Computed values

Experiment gives NbN (phase not stated) a work function of 3.92 eV. The (11-20) surface of WC-type NbN in P-6m2 (8.9 Å film) was studied in DFT (r2SCAN), where its work function Φ equals 4.14 eV.
Bi substituting for Sn (Bi_{Sn}) in cubic K2Sn2O3 (1 in 8) was studied in DFT (PBEsol), where its lattice parameter along the a axis equals 8.312 Å, its average nearest-neighbor distance at the 3-coordinate dopant site equals 2.166 Å and its per-atom volume change ΔV/V0 equals -0.158 %.
Within r2SCAN+D3(BJ), a freestanding sheet of PbFCl-type CaHBr (2 layers) is found to have an IP of 7.16 eV.
A neutral Si-on-Ge antisite defect (Si_{Ge}) (site 1 of 2) in Ge2SiN4 in P21/m (28-atom cell, from the pure elements) was studied in SevenNet-0 (machine-learned potential), where its formation enthalpy equals -2.35 eV.
Within DFT (r2SCAN), Sb substituting for Ta (Sb_{Ta}) in TaIrO4 in Pmn21 (25% Sb) is found to have a lattice parameter along the a axis of 3.187 Å, a length of lattice vector b of 9.441 Å, a lattice constant c of 4.641 Å, an average nearest-neighbor distance at the 6-coordinate dopant site of 2.239 Å and a per-atom volume change ΔV/V0 of 2.775 %.
Within DFT (PBE), the (100) surface of InAlO3 in C2/m (6.3 Å film) is found to have an electron affinity χ of 4.14 eV.
A (010) slab of TiNiGe in Pnma (7.5 Å film) was studied in DFT (r2SCAN), where its work function Φ equals 4.46 eV.
As measured, CdTe (F-43m) has a volume of 34.01 Å³/atom (diffraction). zinc-blende CdTe in F-43m was studied in DFT (PBE), where its V/N equals 36.4 Å3/atom.
Within DFT (PBEsol), a (10-10) slab of ZrTi2 in P6/mmm (4.0 Å film) is found to have a N(E) within ~0.2 eV of EF of 2.596 states/eV per atom.
Within DFT (PBE), the (100) surface of rutile VO2 in P42/mnm (4.5 Å film) (remark: doubtful: it includes the strain energy of another functional's geometry) is found to have a surface energy of 0.69 J/m².
CaGeN2 in I-42d was studied in TPSS (remark: doubtful: it includes the strain energy of another functional's geometry), where its E_f equals -0.70 eV atom⁻¹.
Within r2SCAN+rVV10, neutral interstitial H (H_{i}) in BaMn2Sb2 in I4/mmm (25-atom cell, from the pure elements) (remark: doubtful: it includes the strain energy of another functional's geometry) is found to have a formation enthalpy of 0.64 eV.
Within DFT (PBE), B substituting for Si (site 1 of 2) in HfZrSi2O8 in I-4 (1 in 4) is found to have a net spin magnetization integrated over the cell of 1 μB and a maximum local spin moment of 0.158 μB.
Within DFT (PBEsol), a (010) slab of LiTaO3 in Cmcm (15.1 Å film) is found to have a work function Φ of 5.39 eV.
Within DFT (PBE), Sc5AlN6 in C2/m is found to have a Voigt–Reuss–Hill shear modulus of 150.9 GPa and a polycrystalline Young's modulus (Hill) of 362.7 GPa.
CoIr in P4/mmm was studied in DFT (r2SCAN), where its N(E) within ~0.4 eV of EF equals 1.240 states/eV per atom, its spin polarization near the Fermi level equals -3.17 % and its maximum local spin moment equals 1.531 μB.
Within r2SCAN+rVV10, a sheet of BiTeCl in P63mc (3 layers) (remark: doubtful) is found to have an electron affinity χ of 6.65 eV.
Within DFT (PBEsol), GeSi3C3Sn in Cm is found to have an E_f of 0.46 eV atom⁻¹.
A (11-20) slab of MgCdZnO3 in P3m1 (5.0 Å film) was studied in DFT (PBE), where its IP equals 5.57 eV.
A (010) slab of ordered Sn0.5Ge0.5O2 in Cmmm (13.3 Å film) was studied in DFT (PBE), where its surface energy equals 0.92 J/m².
The (010) surface of MgZn3S3Se in Cm (9.7 Å film) was studied in DFT (PBEsol), where its electron affinity χ equals 3.56 eV.
W substituting for Hf (W_{Hf}) in cubic Laves phase HfZn2 (1 in 8) was studied in PET-OMat-S (machine-learned potential), where its energy of substitution equals 1.06 eV.
A (010) surface slab of TiRuO4 (about 13 Å thick ({110} on the underlying tetragonal axes)) was studied in DFT (PBEsol), where its lattice parameter along the a axis equals 2.938 Å, its length of lattice vector b equals 6.473 Å, its ⟨dNN⟩ equals 1.902 Å and its vertical distance between the top and bottom atoms equals 12.44 Å.
Within HSE06@PBE, a (010) slab of ordered Ge0.5Si0.5O2 in Cc (4.4 Å film) is found to have an electron affinity χ of 3.66 eV.
A (010) slab of CoFe in Imma (5.9 Å film) was studied in DFT (PBEsol), where its surface energy equals 2.71 J/m².
A neutral As interstitial in In2Ga2AlAs5 in Cm (30-atom cell, from the pure elements) was studied in DFT (PBE) (remark: doubtful), where its formation enthalpy equals 2.76 eV.
Within DFT (PBE), Ti2Nb5 in C2/m is found to have a V/N of 17.8 Å3/atom.
A (11-20) slab of Mg2Cd2Se3Te in P3m1 (8.8 Å film) was studied in RPBE, where its IP equals 5.80 eV.
Mg substituting for Al (Mg_{Al}) (site 3 of 3) in ordered Ga0.125Al0.875As in P-4m2 (1 in 14) was studied in DFT (r2SCAN), where its lattice parameter along the a axis equals 8.057 Å, its lattice constant c equals 5.690 Å, its average nearest-neighbor distance at the 4-coordinate dopant site equals 2.564 Å and its per-atom volume change ΔV/V0 equals 0.967 %.
Experiment gives HAlO2 (boehmite, Cmcm) a mean surface energy of 0.5 J/m². A (001) slab of pyrite-type HAlO2 (4.8 Å film) was studied in DFT (PBEsol), where its surface energy equals 0.60 J/m².
Within DFT (PBEsol), Y substituting for Zr (Y_{Zr}) in ordered Hf0.5Zr0.5O2 in I-4m2 (20% Y) is found to have a net spin magnetization integrated over the cell of 0.990 μB and a maximum local spin moment of 0.113 μB.
Within DFT (PBE), a (010) slab of PtSi2C2Sn in Imm2 (8.1 Å film) is found to have a work function Φ of 4.97 eV.